First-principles data

## Hf₃Os₂Pd₂ (space group I4/mmm, No. 139)
PBEsol results
formation energy: -0.70 eV per atom

## Hf₅Ga₃ (space group P6₃/mcm, No. 193)
r2SCAN results
formation energy: -0.52 eV per atom
lab value: formation enthalpy = -360 kJ/mol (give or take 0.022, by direct synthesis calorimetry)